Calculated properties

[DFT-LDA] Ga₂Se₅ (space group No. 87): enthalpy of formation = -0.38 eV/atom
[r2SCAN meta-GGA] Mg₂Cd₂ZnTe₅ (space group No. 119): minimum optical phonon frequency ω_min at the Γ point (imaginary modes negative) = 31.59 1/cm, mean κ_lat (T = 300 K) = 4.539 W/mK, lattice contribution to the thermal conductivity normal to the c axis at 300 K = 5.200 W/mK, κ_l,avg (300 K, no isotope scattering) = 4.649 W/mK
[PET-OMAD-S (machine-learned potential)] GaAl₂PBi₂ (space group No. 156): B_0 = 48 GPa
[DFT-LDA] 3R-tungsten(IV) sulfide (space group No. 160): volume per atom = 16.8 Å^3/atom [lab value: volume = 17.74 Å³/atom (diffraction)]
[LDA (VWN)] TiV₂CN₂ (space group No. 107): mean density of states in a window of roughly ±0.2 eV centred on E_F = 0.557 states/eV per atom
[optPBE-vdW] B₆P₂AsSb₃ (space group No. 156): calculated lowest direct band-gap energy E_dir = 0.394 eV
[r2SCAN+D3(BJ)] Y₂CBr₂ (space group No. 166), applied [11-20]–[0001] shear of +3.6%: strain energy = 0.897 meV per atom, shear component of the stress tensor = 0.331 GPa
[PET-OMat-S (machine-learned potential)] Hf₂AlC MAX phase: enthalpy of formation = -0.73 eV/atom
[DFT (PBEsol)] Sn4O2F2IBr (space group Cmm2): low-frequency dielectric constant = 64.1
[DFT-LDA] Na₃TaS₂Se₂ (space group No. 42): average electron effective mass = 1.60 m_0
[optB86b-vdW] AgNi₂VS₄ (space group No. 111), under uniaxial strain of +1.2% in the [110] direction: mean density of states in a window of roughly ±0.2 eV centred on E_F = 0.791 states/eV per atom, spin polarisation in the vicinity of the Fermi level = -50.63 %, max. atomic spin moment m_s = 0.533 μ_B
[r2SCAN meta-GGA] CaCN2 (space group R-3m): volume per atom = 14.6 Å^3/atom [lab value: volume = 14.54 Å³/atom (diffraction)]